Simulation summary

FeS (space group P63/mmc); PBEsol (remark: doubtful); mean Fermi speed: 2.675 10⁵ m/s
NaCl-type CeSb, (001) plane strained biaxially by -1%; PBEsol; mean Fermi speed: 0.763 10⁵ m/s; highest spin moment of any atom: 0.658 μB; strain energy per atom: 3.548 meV per atom; mean in-plane stress (negative in compression): -1.815 GPa [experiment: unstrained CeSb (magnetically ordered phases, Fm-3m): ordered moment = 2 μB (for Ce, quoted from earlier experiments)]
CsCl-type TiCu, initialized in the P4/mmm phase; PBEsol; mean Fermi speed: 1.914 10⁵ m/s; highest spin moment of any atom: 0.000 μB
hcp Ir (space group P63/mmc); PBE (remark: doubtful); mean Fermi speed: 5.099 10⁵ m/s
simple cubic As; PBE; mean Fermi speed: 16.60 10⁵ m/s
CdSnS2 (space group P4mm, #99); LDA; mean Fermi speed: 3.877 10⁵ m/s
AuGaSe2 (space group P3m1, #156); PBE (remark: doubtful); mean Fermi speed: 3.227 10⁵ m/s
CuAlAsCl (space group R3m, #160); PBE+D3; mean Fermi speed: 9.431 10⁵ m/s
Cu3Au-type NaPb3; PBEsol (remark: doubtful); mean Fermi speed: 5.996 10⁵ m/s
Ni3Si (space group Pm-3m); MS2; mean Fermi speed: 1.798 10⁵ m/s
GaSn3 (space group Fm-3m, #225), external pressure of 1.5 GPa; PBEsol (remark: doubtful); mean Fermi speed: 11.17 10⁵ m/s
In3Sn (space group Cmmm, #65), (010) plane strained biaxially by +1.5%; LDA (remark: doubtful); mean Fermi speed: 10.12 10⁵ m/s